DFT results

tetragonal HfZr2SnO8 in P-42m | DFT (PBEsol) | bulk elastic modulus 227 GPa
monoclinic lutetium stannate in C2/m | HISS | bulk elastic modulus 133 GPa
tetragonal Ta3CuZn2 in P4/mmm | MACE-MPA-0 (machine-learned potential) | bulk elastic modulus 157 GPa
tetragonal Rb2ZnSnTe4 in I-42m | PET-OMAD-S (machine-learned potential) | bulk elastic modulus 18 GPa
GaBAl4N6 in Cm | DFT (PBEsol) | bulk elastic modulus 216 GPa
trigonal CsYSe2 in P-3m1 | DFT (PBEsol) | bulk elastic modulus 38 GPa
Mg4AlNbO8 in F-43m | PET-MAD-S 1.6 (machine-learned potential) | bulk elastic modulus 157 GPa
monoclinic KZrO3 in C2/m | DFT (PBEsol) | bulk elastic modulus 105 GPa
cubic Ca8N4Se in F-43m | DFT (PBEsol) | bulk elastic modulus 52 GPa
tetragonal NaZn2GaO4 in I-42m | WC | bulk elastic modulus 104 GPa
orthorhombic Cu2SiSe3 in Cmc2_1 | PET-OMAD-S (machine-learned potential) | bulk elastic modulus 71 GPa
tetragonal MgPbHg2S4 in I-42m | DFT (PBEsol) | bulk elastic modulus 52 GPa
monoclinic InAu2Sb in Pm | DFT (PBEsol) | bulk elastic modulus 95 GPa
TiRuPdGa in I-4m2 | DFT (PBEsol) | bulk elastic modulus 208 GPa
tetragonal ordered Rb2Te0.5Se0.5 in P4/mmm | DFT-LDA | bulk elastic modulus 16 GPa
hexagonal Ti3Co2Ni3 in P-62m | DFT (PBEsol) | bulk elastic modulus 189 GPa
tetragonal Ru2CoAl3 in P4/mmm | HSE06 hybrid DFT | bulk elastic modulus 213 GPa
zircon-type yttrium phosphate | DFT (PBEsol) | bulk elastic modulus 147 GPa; vs observed: bulk modulus 149 GPa (zircon, 300 K, synchrotron powder XRD)
tetragonal Zr2TiAu in P4_2/mmc | DFT (PBEsol) | bulk elastic modulus 135 GPa
half-Heusler TiIrAs | MACE-MPA-0 (machine-learned potential) | bulk elastic modulus 195 GPa
tetragonal YCuOTe in P4/nmm | PET-OMAD-S (machine-learned potential) | bulk elastic modulus 77 GPa
monoclinic PbBe3TeSSe2 in Cm | MACE-MPA-0 (machine-learned potential) | bulk elastic modulus 54 GPa
tetragonal MoRu3Ge2 in P4/mmm | DFT (PBEsol) | bulk elastic modulus 265 GPa
Mg2SiGeSb4 in I-4 | DFT (PBEsol) | bulk elastic modulus 45 GPa